IrPtAl2 (P4/mmm), +1% biaxial strain in the (001) plane; SevenNet-0 (machine-learned potential); volume per atom 14 A^3/atom
trigonal B1 In5 N6 (P31m); LDA; volume per atom 13 A^3/atom
In3GaP4 (Pmm2); PBEsol; volume per atom 24 A^3/atom
orthorhombic Co1 Mn1 Ni1 Pt1 (Imma), -1% biaxial strain in the (001) plane; PBEsol; volume per atom 12 A^3/atom
orthorhombic ordered Ca0.5Sr0.5TiO3 (Pmm2), +2.25% uniaxial strain along [100]; MACE-MPA-0 (machine-learned potential); volume per atom 12 A^3/atom
β-NaFeO2-type ZnGeN2; PET-OMat-S (machine-learned potential); volume per atom 12 A^3/atom; vs observed: volume 11.40 Å³/atom (diffraction)
HfSeTe (P3m1); PBE+D3(BJ); volume per atom 27 A^3/atom
Ca3Ga2O5Cl2 (I4/mmm); SevenNet-0+D3(BJ) (machine-learned potential); volume per atom 14 A^3/atom